Computed values

crystal & space group & method & remark & V/N [Å³ per atom] & experiment \\
\hline
BiSbAs2 & Pm & MACE-MPA-0 (machine-learned potential) & - & 28.4 & - \\
Hf-Hg-Bi compound Hf6HgBi2 & P-62m & PBEsol & - & 22.1 & - \\
SnGeIn4Te8 & C2/m & r2SCAN+rVV10 & - & 30.8 & - \\
scandium lithium hafnium selenide (ScLiHfSe4) & Imma & PBEsol & - & 23.6 & - \\
Sc-Ru-Cu compound Sc3Ru2Cu & P4/mmm & r2SCAN+rVV10 & - & 16.4 & - \\
SrCa5SSe3Te2 & Cm & PBEsol & - & 27.6 & - \\
magnesium telluride (MgTe) & Pmmn & PET-OMat-S (machine-learned potential) & - & 37.2 & MgTe (P63mc): volume = 32.42 Å³/atom (diffraction) \\
Nb-W compound Nb11W & Immm & r2SCAN & - & 17.8 & - \\
Ga4PAs2Sb & P-4m2 & PET-MAD-S 1.6 (machine-learned potential) & - & 23.6 & - \\
LiNbO3-type ZnSnO3 & R3c & PBEsol & - & 11.2 & - \\
Co-Pd-Ni-Pt compound Co4Pd8Ni3Pt & R3m & PET-OMat-S (machine-learned potential) & - & 13.6 & - \\
BaCa2Ag3O6 & C2/m & LDA & - & 13.9 & - \\
Y3Sc2AlIn2N8 & P2/m & r2SCAN & - & 12.6 & - \\
InAl4P2As3 & Cm & HSE06 & - & 22.9 & - \\
Ca2Pd6Ge3 & P-62m & PBEsol & - & 17.9 & - \\
lanthanum iridium rhodium arsenide (LaIrRhAs2) & P4/nmm & MACE-MPA-0 (machine-learned potential) & - & 19.1 & - \\
Nb8V2Mo & C2/m & r2SCAN+D3(BJ) & - & 16.6 & - \\
Ti-Ru-Fe compound Ti4RuFe3 & P4/mmm & r2SCAN & - & 13.2 & - \\
Au-Ag-Ga compound Au2Ag7Ga2 & C2/m & PET-OMAD-S (machine-learned potential) & - & 16.8 & - \\
Si3C2Ge & Cm & PET-MAD-S 1.6 (machine-learned potential) & - & 13.5 & - \\
zirconium tin sulfide (ZrSn3S8) & Cm & r2SCAN+D3(BJ) & - & 23.0 & - \\
Pt-Au compound Pt4Au & I4/m & r2SCAN & - & 15.7 & - \\
B-Ta2O5 & - & SevenNet-l3i5+D3(BJ) (machine-learned potential) & - & 12.1 & Ta2O5 (Pmmm): volume = 12.73 Å³/atom (diffraction) \\
BaPbTiNbO6 & I4/mmm & PBEsol & - & 12.8 & - \\
RbIF & I4/mmm & PBEsol & - & 29.7 & - \\
Mg3Zn9Al2 & Immm & MACE-MPA-0 (machine-learned potential) & - & 17.0 & - \\
tin zirconium selenide (Sn2Zr3Se8) & C2/m & HSE06 & - & 28.7 & - \\
Ca-Rh-Bi compound CaRhBi & Pnma & r2SCAN & - & 23.1 & - \\
InSb2O4Cl & P4/mmm & optB88-vdW & - & 15.9 & - \\
Ti-Ta-Ru-Al compound TiTaRuAl5 & P4/mmm & PBEsol & - & 15.1 & - \\
Ti-Pd compound Ti5Pd3 & P4/mmm & PBEsol & - & 15.4 & - \\
Zr-Pd-Sn compound ZrPdSn & Pnma & MACE-MPA-0 (machine-learned potential) & doubtful: it relaxed to a cell whose proportions differ from the given one's by over 8% & 19.2 & ZrPdSn (F-43m): volume = 21.05 Å³/atom (diffraction) \\